{"compound": "monoclinic Ge1 Ni4 Si3", "space_group": "P21, no. 4", "system": "external pressure of 8 GPa", "method": "MACE-MPA-0 (machine-learned potential)", "volume [Å³/atom]": 11.9}
{"compound": "hexagonal Al1 Hf1", "space_group": "P-6m2, no. 187", "method": "LAK", "density of states within about 0.2 eV of the Fermi level [states/eV per atom]": 0.981, "mean Fermi velocity [10⁵ m/s]": 4.154}
{"compound": "trigonal tellurium", "experiment": "highest zone-centre phonon = 144 cm⁻¹ (crystalline tellurium (helical chains), Raman spectroscopy)", "method": "PBE", "remark": "without LO-TO splitting", "highest zone-center phonon [cm-1]": 130}
{"compound": "Ag2WO4", "space_group": "Fd-3m", "experiment": "band gap = 3.21 eV (powder, diffuse reflectance)", "method": "HSE06@PBE", "theoretical smallest direct gap [eV]": 3.232}
{"compound": "Na2CO3", "space_group": "C2/m", "system": "+3% biaxial strain in the (010) plane, other dimensions held", "method": "PBE", "mean distance to the nearest neighbour [Å]": 1.707, "shortest distance from C to its first shell of neighbours [Å]": 1.303, "longest distance from C to its first shell of neighbours [Å]": 1.307}
{"compound": "Pt6CoNiSi8", "space_group": "Cm", "system": "+1% biaxial strain in the (001) plane", "method": "PBE", "volume [Å³/atom]": 14.7}
{"compound": "hexagonal Re1 S2 Se2 W1", "space_group": "P-6m2, no. 187", "system": "under biaxial strain of +2.25% in the (0001) plane, other dimensions fixed", "method": "r2SCAN+D3(BJ)", "density of states within about 0.2 eV of the Fermi level [states/eV per atom]": 0.624, "energy relative to the unstrained cell [meV/atom]": 10.19, "mean in-plane stress, positive in tension [GPa]": 3.179}
{"compound": "ZrGe2S2O4", "space_group": "P1", "method": "SevenNet-l3i5 (machine-learned potential)", "formation energy [eV/atom]": -1.56}
{"compound": "δ-tungsten mononitride", "method": "PET-OMAD-S (machine-learned potential)", "lowest optical phonon at the zone centre (negative if imaginary) [cm⁻¹]": 465.4}
{"compound": "monoclinic Al1 In1 N7 Sc5", "space_group": "Cm, no. 8", "method": "r2SCAN", "lattice constant a [Å]": 13.80, "lattice constant b [Å]": 3.170, "lattice constant c [Å]": 7.769, "density [g/cm³]": 4.912, "mean distance to the nearest neighbour [Å]": 2.191, "β of the conventional cell [°]": 112.5}
{"compound": "tetragonal Hg1 N2 Ti2", "space_group": "P4mm, no. 99", "system": "external pressure of 15 GPa", "method": "PBE", "theoretical band gap [eV]": 0.00}
{"compound": "tetragonal Ca1 O2 Os1 Te1", "space_group": "P4/mmm, no. 123", "method": "PBE", "density [g/cm³]": 6.987, "mean distance to the nearest neighbour [Å]": 2.320, "lattice constant a [Å]": 3.980, "lattice constant c [Å]": 5.850, "mean distance from the Te site to its 6 nearest neighbours [Å]": 2.851}
{"compound": "rhombohedral As1 Cd1 P1 Ti1", "space_group": "R3m, no. 160", "system": "+2% equibiaxial strain in (0001)", "method": "PET-MAD-S 1.6 (machine-learned potential)", "volume [Å³/atom]": 25.0}
{"compound": "CsCl-type ruthenium aluminide", "system": "+2% equibiaxial strain in (111)", "method": "r2SCAN", "density of states within about 0.2 eV of the Fermi level [states/eV per atom]": 0.787, "mean Fermi velocity [10⁵ m/s]": 5.593, "energy relative to the unstrained cell [meV/atom]": 14.31, "mean in-plane stress, positive in tension [GPa]": 8.386}
{"compound": "trigonal Pd5 Pt3 Si4", "space_group": "P3m1, no. 156", "method": "r2SCAN", "remark": "doubtful: it includes the strain energy of another functional's geometry", "formation energy [eV/atom]": -0.62}
{"compound": "cubic Mg4 O8 Si1 Ti1", "space_group": "F-43m, no. 216", "method": "MACE-MPA-0+D3(BJ) (machine-learned potential)", "formation energy [eV/atom]": -3.04}
{"compound": "hexagonal antimony", "space_group": "P63/mmc, no. 194", "method": "PBE", "remark": "doubtful", "density of states within about 0.4 eV of the Fermi level [states/eV per atom]": 0.481, "energy relative to the Pm-3m structure [meV/atom]": 93.07}
{"compound": "tetragonal Ge1 Si1 W1", "space_group": "I4mm, no. 107", "system": "under biaxial strain of +1.5% in the (001) plane, other dimensions fixed", "method": "PBE", "mean distance to the nearest neighbour [Å]": 2.652, "shortest distance from Ge to its first shell of neighbours [Å]": 2.639, "longest distance from Ge to its first shell of neighbours [Å]": 2.743}
{"compound": "zinc-blende indium(III) nitride", "experiment": "InN (P63mc): Vickers hardness = 11.2 GPa, Debye temperature = 660 K (298 K)", "method": "r2SCAN", "Vickers hardness (empirical estimate) [GPa]": 8.344, "longitudinal speed of sound in a polycrystal [km/s]": 5.580, "transverse speed of sound in a polycrystal [km/s]": 2.845, "elastic Debye temperature [K]": 379.3}
{"compound": "PbZrO3", "space_group": "Amm2", "system": "-1.5% uniaxial strain along [010]", "method": "PBEsol", "longest distance from Pb to its first shell of neighbours [Å]": 2.639, "mean transverse strain [%]": 0.524}
{"compound": "trigonal Cd1 Mg1 O4 Zn2", "space_group": "P3m1, no. 156", "system": "+2.25% equibiaxial strain in (0001)", "method": "PBE", "remark": "doubtful: the gap is so narrow that the bands may be inverted", "hole mass (harmonic mean over directions) [m_e]": 0.459}
{"compound": "hexagonal Co4 In4 La1", "space_group": "P63/mmc, no. 194", "method": "PBE", "lattice constant a [Å]": 4.409, "lattice constant c [Å]": 19.89}
{"compound": "pyrophanite (manganese(II) titanate)", "space_group": "R-3, no. 148", "method": "HSE06", "magnetic moment [μB/atom]": 1.00}
{"compound": "Sr3HfTi2O9", "space_group": "P4/mmm", "method": "PBE", "theoretical smallest direct gap [eV]": 2.048}